Computed values

## LaNi$_2$Ir$_3$(21$\bar{3}$1) (space group P6/mmm), nonmagnetic calculation
r2SCAN results
work function: 4.24 eV

## CsNa3In4Te8 (space group Pccm)
r2SCAN+rVV10 results
magnetic moment: 0.00 μB per atom

## Rb2TlBaLa4Ta5O21 (space group C2/m)
PBEsol results
density: 6.77 g/cm³
energy above competing phases: 66 meV/atom

## TaSbO$_4$ (space group Pnna)
HSE06 results
computed least direct gap: 4.19 eV
computed band gap with spin-orbit coupling: 4.13 eV
experiment: TaSbO4 (Pna21): band gap = 3.7 eV (powder, diffuse reflectance)

## CrZr31O15N33 (space group P1)
r2SCAN results
remark: the magnetic order is undecided
largest atomic moment: 0.89 μB
magnetisation: 0.01 T
lead of parallel spins over the best other order: 0.0 meV per magnetic atom

## Ra2VO2N2H (space group Pnma)
r2SCAN+D4 results
shear modulus: 33 GPa
Young's modulus: 85 GPa

## KBa15NpW7O40 (space group Cm)
HSE06 results
volume: 15.5 Å³ per atom

## TiAg2Al2 (space group Cmmm), (010) surface, slab: large
r2SCAN results
adsorption energy of F by r2SCAN: -0.41 eV

## Ti4GeSi3 (space group P21/m), (011) surface
r2SCAN results
work function: 4.11 eV

## Hf$_2$Ru$_5$Ga$_2$(0001) (space group P3m1)
r2SCAN results
surface energy: 2.48 J/m²

## TiMn$_2$Co$_4$Sb$_3$ (space group P4$_2$/nmc)
r2SCAN results
volume: 15.3 Å³ per atom

## YCu3Se3 (space group Pnma)
HSE06+D3 results
formation energy: -0.88 eV per atom